{"compound": "trigonal Rb2SnCl6", "space_group": "P-3m1, no. 164", "expt.": "Rb2SnCl6 (Fm-3m): optical gap 4.42 eV (powder, diffuse reflectance)", "method": "r2SCAN-L", "calculated minimum direct energy gap [eV]": 2.744}
{"compound": "monoclinic ordered Cs0.5Rb0.5InI3", "space_group": "Cm, no. 8", "method": "TASK", "calculated minimum direct energy gap [eV]": 3.213}
{"compound": "Sc2S3", "space_group": "R-3c", "expt.": "Sc2S3 (Fddd): band gap 2.8 eV", "method": "HSE06 hybrid DFT", "calculated minimum direct energy gap [eV]": 2.818}
{"compound": "GaS", "space_group": "R-3m", "system": "-3% uniaxial strain along [11-20], other dimensions held", "expt.": "GaS (3-layer polytype, R-3m): band gap 2.55 eV (film, room-temperature photoluminescence)", "method": "rev-vdW-DF2", "calculated minimum direct energy gap [eV]": 1.617}